| Compound | Space group | System | Method | Remark | Result | lab value |
|---|---|---|---|---|---|---|
| Rh3CuAl2 | P4/mmm | Ga substituting for Al, 1 in 8 | GGA-PBEsol | - | DOS near EF (about ±0.4 eV) 0.606 states/eV per atom | - |
| Heusler Co2FeSi | - | Zn substituting for Co, 1 in 16 | GGA-PBEsol | - | DOS near EF (about ±0.4 eV) 1.059 states/eV per atom; electron spin polarization in an energy window around EF -65.54 %; net spin magnetisation per cell 40.41 Bohr magnetons; largest single-site spin moment (m_max) 2.711 Bohr magnetons | - |
| VCr5 | Cmmm | (010) surface, 6.0 Å film | GGA-PBEsol | - | WF 4.97 eV | - |
| molybdenum hemicarbide(010) | Pnnm, no. 58 | 13.0 Å film | r²SCAN | - | average nearest-neighbor distance 2.082 Å; slab thickness between the outermost nuclei 11.64 Å; closest atom–atom distance 2.019 Å | - |
| Sr2Ru3O8 | C2/m | (110) surface, 10.8 Å film | GGA-PBEsol | doubtful | WF 3.70 eV | - |
| NaLiPo | P4/nmm | - | PBEsol+SOC | - | theoretical widest band gap in the vicinity of the Fermi level 0.483 eV; theoretical energy separation between the highest filled and lowest empty states 0.483 eV | - |
| La3Ru2Sn7 intermetallic | P2/m, no. 10 | Pb substituting for Sn (site 3 of 4), 1 in 14 | r²SCAN | - | DOS near EF (about ±0.4 eV) 0.589 states/eV per atom | - |
| ScTi5Co6 intermetallic | Immm, no. 71 | - | GGA-PBEsol | - | magnetic moment 0.29 μB per atom | - |
| strontium manganese palladium arsenide SrMnPdAs2 | I-4m2, no. 119 | (100) surface plane, 4.2 Å film | HSE06 | - | theoretical energy gap 0.00 eV | - |
| EuGa4 intermetallic | I4/mmm, no. 139 | - | HSE06 | - | electron spin polarization in an energy window around EF 8.93 %; largest single-site spin moment (m_max) 6.976 Bohr magnetons | - |
| zircon-type holmium vanadate | - | - | TASK | - | largest single-site spin moment (m_max) 3.886 Bohr magnetons | - |
| Mn2Ga2Ge | P-3m1 | neutral Ge-on-Mn antisite, 30-atom cell | r²SCAN | - | average outward breathing displacement of the defect's nearest neighbours 0.053 Å; greatest distance moved by any host atom 0.340 Å | - |
| Mg4Hg6Zn4SbTe13 | P1 | - | r²SCAN | - | unit cell dimension a 8.963 Å; lattice constant b 10.18 Å; unit cell dimension c 11.98 Å | - |
| lanthanum cobalt antimonide LaCoSb2 | P4/nmm, no. 129 | (100) surface plane, 10.9 Å film | r2SCAN+rVV10 | - | DOS near EF (about ±0.2 eV) 0.555 states/eV per atom; electron spin polarization in an energy window around EF -30.78 %; largest single-site spin moment (m_max) 1.521 Bohr magnetons | - |
| distrontium stannate | P42/ncm, no. 138 | Sc substituting for Sr, 1 in 8 | r²SCAN | - | theoretical widest band gap in the vicinity of the Fermi level 3.171 eV; theoretical energy separation between the highest filled and lowest empty states 0.000 eV | undoped Sr2SnO4 (Cmce): optical gap = 4.6 eV (roughly, at an unstated temperature, by optical absorption) |
| iron aluminum boride Fe2AlB2 | P4/mbm, no. 127 | (100) surface plane, 8.3 Å film | HISS | - | magnetic moment 0.84 μB per atom | - |
| RuCo2Al intermetallic | Fm-3m, no. 225 | (110) surface plane, 4.1 Å film | HSE06 | doubtful | WF 4.82 eV | - |
| Zr5Fe4Co intermetallic | P4/mmm, no. 123 | - | PBEsol+DMFT | - | theoretical energy gap 0.00 eV | - |
| Mg4Zn4S5Se3 | P3m1, no. 156 | - | RS-DDH | - | theoretical widest band gap in the vicinity of the Fermi level 3.216 eV; theoretical energy separation between the highest filled and lowest empty states 3.216 eV | - |
| Pt7Cu5 intermetallic | P4mm, no. 99 | - | r²SCAN | - | DOS near EF (about ±0.4 eV) 0.944 states/eV per atom | - |
| YCu4Al2 intermetallic | I4/mmm, no. 139 | - | optB88-vdW | - | DOS near EF (about ±0.4 eV) 0.365 states/eV per atom | - |
| Na3BrI2 | Immm, no. 71 | neutral missing Na atom (site 2 of 2), 30-atom cell, from the pure elements | LDA | doubtful: it includes the strain energy of another functional's geometry | ΔEf 3.96 eV | - |
| Y4Rh3Au intermetallic | P4/mmm, no. 123 | Hf substituting for Y (13-fold site), 1 in 16 | r²SCAN | - | energy of substitution 0.41 eV | - |
| Zr4InGeN2 | P-6m2, no. 187 | - | r2SCAN+SOC | - | DOS near EF (about ±0.2 eV) 0.421 states/eV per atom | - |